Simulation summary

Q: What does DFT (PBE) give for CSi2 (C2/m)?
A: The mean atomic volume is 13.5 Å3/atom.

Task: estimate the MACE-MPA-0 (machine-learned potential) result for the potassium bismuth oxide KBiO₂ (No. 166).
Answer: lowest zone-centre optic mode frequency (negative when imaginary) -74.95 cm-1

Task: estimate the SevenNet-0 (machine-learned potential) result for the bismuth ruthenium iron oxide BiRuFe₂O₆ (No. 146).
Answer: isotropic shear modulus μ (Hill approximation) 37.87 GPa, Hill Young's modulus EH 102.3 GPa, second-order elastic constant C11 178.7 GPa, second-order elastic constant C12 104.9 GPa, second-order elastic constant C13 84.14 GPa and second-order elastic constant C33 141.1 GPa

Task: estimate the DFT (LDA) result for a sheet of WMoS3Se (-1.6% uniaxial strain in its plane, at right angles to a shortest lattice vector).
Answer: calculated energy band gap 1.71 eV

Task: estimate the DFT (PBEsol) result for the strontium bismuth niobium oxide Sr₂BiNbO₆ (No. 87) (under 5 GPa pressure).
Answer: electron effective mass m* 0.58 mₑ

Q: What does DFT (PBE) give for wurtzite AlP (P63mc)?
A: The lattice parameter along the a axis is 3.891 Å, the unit cell dimension c is 6.387 Å, the density is 2.299 g/cm³ and the avg. NN distance rNN is 2.384 Å.
In the lab, AlP (cubic, F-43m) shows a density of 2.4 g/cm³ (300 K).

Q: What does PBE0@PBE give for InAlO3 (Cm)?
A: The calculated min. direct gap is 3.984 eV.

Task: estimate the DFT (PBE) result for L10 TiGa (+1.2% strain applied along the [001] axis).
Answer: average lateral strain -0.396 %

Task: estimate the DFT (PBE) result for ZrFePd intermetallic (No. 74).
Answer: N(E) within ~0.2 eV of EF 1.102 states/eV per atom, spin polarisation near the Fermi level -39.86 % and largest local spin magnetic moment μ_spin 2.207 μ_B

Q: What does vdW-DF-C09 give for D022 NbPd3 (I4/mmm) (+0.8% biaxial strain in the (100) plane)?
A: The N(E) within ~0.2 eV of EF is 0.490 states/eV per atom and the mean carrier speed at the Fermi energy is 4.523 10⁵ m/s.

Q: What does DFT (PBE) give for the mercury zinc selenide HgZnSe₂ (No. 156) (under biaxial strain of +0.8% in the (101̄0) plane)?
A: The ΔE vs. the undeformed cell is 0.670 meV/atom and the half-trace of the in-plane stress tensor (compression negative) is 0.619 GPa.

Q: What does MACE-MPA-0 (machine-learned potential) give for MnCoB2 (Pmn21)?
A: The ΔHf is -0.43 eV/atom.

Task: estimate the DFT (PBE) result for SnSi2 (I4/mmm).
Answer: N(E) within ~0.2 eV of EF 0.475 states/eV per atom, mean carrier speed at the Fermi energy 11.49 10⁵ m/s and ΔE (vs. I4̄m2 phase) 244.1 meV/atom

Q: What does LAK give for CuInO2 (P4mm)?
A: The N(E) within ~0.2 eV of EF is 0.357 states/eV per atom and the mean carrier speed at the Fermi energy is 5.005 10⁵ m/s.

Q: What does DFT (PBEsol) give for SnSiO4 (P21)?
A: The ΔHf is -2.08 eV/atom.

Task: estimate the r2SCAN0 result for PbHg₅S₃Se₃ (No. 8).
Answer: calculated min. direct gap 1.560 eV

Task: estimate the PBE+D3(BJ) result for HfO2 (P-3m1).
Answer: calculated min. direct gap 4.853 eV
As measured, HfO2 (monoclinic, P21/c) has a smallest direct gap of 5.61 eV (powder, 300 K, diffuse reflectance).

Q: What does PBE+D3(BJ) give for Ga₂TeSe (No. 187) (under biaxial strain of -3% in the (0001) plane, other dimensions fixed)?
A: The avg. NN distance rNN is 2.492 Å, the shortest Se–X distance (X in the first shell) is 2.492 Å and the longest Se bond length in the first coordination shell is 2.492 Å.

Q: What does DFT (PBEsol) give for ZrTiO4 (Pmma)?
A: The lowest zone-centre optic mode frequency (negative when imaginary) is -149.2 cm-1, the average ε∞ is 5.516 and the static refractive index n(0) averaged over directions is 2.349.
Experimentally, ZrTiO4 (Pbcn) has a refractive index of 2.2 (film, at 500 nm).

Task: estimate the PBE0@PBE result for YAgSTe (No. 25) (under biaxial strain of +1% in the (001) plane).
Answer: calculated min. direct gap 2.072 eV

Task: estimate the DFT (PBEsol) result for the zirconium tantalum nitride ZrTa₃N₄ (No. 166) (under 2 GPa pressure).
Answer: N(E) within ~0.2 eV of EF 0.411 states/eV per atom

Q: What does DFT (r2SCAN) give for the tantalum niobium carbide TaNb₃C₄ (No. 47) (-1.5% strain applied along the [001] axis)?
A: The longest Nb bond length in the first coordination shell is 2.245 Å and the average lateral strain is 0.384 %.

Task: estimate the MACE-MPA-0 (machine-learned potential) result for the cadmium zinc oxide Cd₃ZnO₄ (No. 8).
Answer: ΔHf -1.23 eV/atom

Q: What does PET-OMat-S (machine-learned potential) give for CoPdSi₂Ge₂ (No. 166) (remark: without LO-TO splitting)?
A: The highest phonon wavenumber at q = 0 (without LO–TO splitting) is 317 cm-1.

Task: estimate the DFT (PBEsol) result for FeCo3PtNi3 (Pmm2) (-1.2% uniaxial strain along [010]).
Answer: magnetic moment 1.25 μB per atom

Q: What does TPSS give for Mg₂GeSiO₆ (No. 9) (+1.2% strain applied along the [010] axis)?
A: The calculated min. direct gap is 4.012 eV.

Q: What does DFT (r2SCAN) give for Hf₂GeTiO₈ (No. 21) (remark: doubtful: it includes the strain energy of another functional's geometry)?
A: The ΔHf is -3.10 eV/atom.

Task: estimate the DFT (PBE) result for the yttrium niobium silicide YNbSi₂ (No. 31).
Answer: ΔHf -0.70 eV/atom

Task: estimate the rSCAN result for L12 Au3Ni (Pm-3m) (remark: doubtful).
Answer: N(E) within ~0.2 eV of EF 0.557 states/eV per atom

Q: What does HSE06@PBE give for cubic perovskite CsCdF3 (Pm-3m) (+2.4% uniaxial strain along [001])?
A: The calculated min. direct gap is 6.516 eV.

Task: estimate the DFT (PBE) result for the iron tantalum oxide Fe₄Ta₂O₉ (No. 165) (under biaxial strain of +1.5% in the (0001) plane).
Answer: lattice parameter along the a axis 5.290 Å, unit cell dimension c 14.13 Å, density 7.075 g/cm³, avg. NN distance rNN 2.008 Å, shortest Ta–X distance (X in the first shell) 1.925 Å and longest Ta bond length in the first coordination shell 2.144 Å
Experiment gives unstrained Fe4Ta2O9 (trigonal corundum-derived, P-3c1) a = 5.232, c = 14.238 Å (296 K, powder XRD).

Q: What does hybrid DFT (HSE06) give for NaGaO2 (P3m1) (on the lattice of CuGaO2)?
A: The calculated energy band gap is 1.88 eV.